According to r2SCAN+rVV10, TlLaSiS4 [#11] has a magnetic moment of 0.0 μB/atom.

At the DFT-r2SCAN level, LaPd2Al2 [#139] shows a magnetic moment of 0.0 μB/atom.

At the DFT-PBE level, MgAu4 [#87] shows a magnetic moment of 0.0 μB/atom.

At the DFT-r2SCAN level, calcite-type SrCO3 [R-3c] shows a formation energy of -2.4 eV/atom. In experiments on SrCO3 (Pnma), the formation enthalpy is -1220.1 kJ/mol (298 K).

According to DFT-r2SCAN, GdRu6P4 [#187] has a density of 9.58 g/cm³, a cohesive energy of 5.84 eV/atom and a states at Fermi level of 0.37 per eV per atom.

According to DFT-r2SCAN, scheelite-type YTaO4 has a calculated least direct gap of 5.24 eV. In experiments on YTaO4 (C2/c), the band gap is 5.0 eV (transmittance).

At the DFT-r2SCAN level, CsNa4Cu [#140] shows a volume of 43 Å³/atom.

According to r2SCAN+U fit to orders, KNiCoF6 [#131] has a magnon bandwidth by the fit to orders of 118 meV, a Curie-Weiss temperature by the fit to orders of -553 K, a magnon speed by the fit to orders of 30.0 km/s and a mean-field Néel temperature by the fit to orders of 534 K.